compound; space group; system; method; remark; theoretical VBM–CBM gap [eV]; experiment
Ca2Si; Fm-3m; +4.5% uniaxial strain along [001]; M05; -; 1.58; unstrained Ca2Si (Pnma): band gap 0.9 eV (298 K)
stannite-type Cu2HgSiTe4; -; biaxially strained by +3% in the (110) plane, cell otherwise fixed; hybrid DFT (HSE06); -; 0.64; -
Sn3S5Te; P31m; -; rSCAN; -; 1.22; -
TaMnIrAl; F-43m; -; optPBE-vdW; doubtful: the gap is so narrow that the bands may be crossed or inverted; 0.07; -
InCu2PSe4; I-42m; -; r2SCANh; -; 0.73; -
Hf2TaW2N5; P3m1; -; hybrid DFT (HSE06); -; 0.00; -
NaLiBe2P2; P-3m1; -; LC-ωPBE; -; 6.67; -
SnSe; P3m1; -2.4% biaxial strain in the (0001) plane; hybrid DFT (HSE06); doubtful; 0.59; unstrained SnSe (phase not stated): band gap 0.9 eV (indirect, bulk)
Sn2PbSiO8; C2/m; at the lattice parameters of Sn2GeSiO8; HSE12s; -; 3.51; -
RbLaTl2I6; R3; -; DFT (PBEsol); -; 2.67; -
chalcopyrite magnesium silicon arsenide; -; -; DD-RSH-CAM; -; 1.86; band gap 1.83 eV
ZrPt2SSe5; P3m1; +0.75% [0001] uniaxial strain; HISS+SOC; doubtful; 0.21; -
SiSn; P3m1; -; DFT-LDA; -; 0.28; -
zirconium nitride bromide (ZrNBr); P4/nmm; at the lattice parameters of ThNBr; rVV10+U; -; 0.91; -
Al2NP; Pmn21; -; hybrid DFT (HSE06); -; 1.10; -
Li2MgPbSe4; I-4; -; hybrid DFT (HSE06); -; 1.91; -
geikielite (MgTiO3); R-3; -; r2SCANh; -; 4.97; band gap 3.7 eV (geikielite)
YScInN3; Imm2; biaxially strained by -1.5% in the (001) plane, cell otherwise fixed; hybrid DFT (HSE06); -; 2.22; -
CsVBr6; C2/m; at the lattice parameters of CsVCl6; PBEsol+DMFT; -; 0.00; -
Al4Se4BrClI2; P1; -; SCAN0; -; 3.83; -
lead chloride (PbCl2); P21/m; -; hybrid DFT (HSE06); -; 4.34; PbCl2 (Pnma): band gap 4.86 eV (probably a direct gap, at an unstated temperature, from optical spectra, on microcrystals embedded in NaCl)
Ag4TiTe4; I-42m; -; HISS+SOC; -; 1.57; -
Be2Hg2STe3; Pmm2; -2% (001) biaxial strain; DFT (r2SCAN); -; 0.44; -
TaRh2; Cmmm; biaxially strained by +1.6% in the (001) plane, cell otherwise fixed; hybrid DFT (HSE06); -; 0.00; -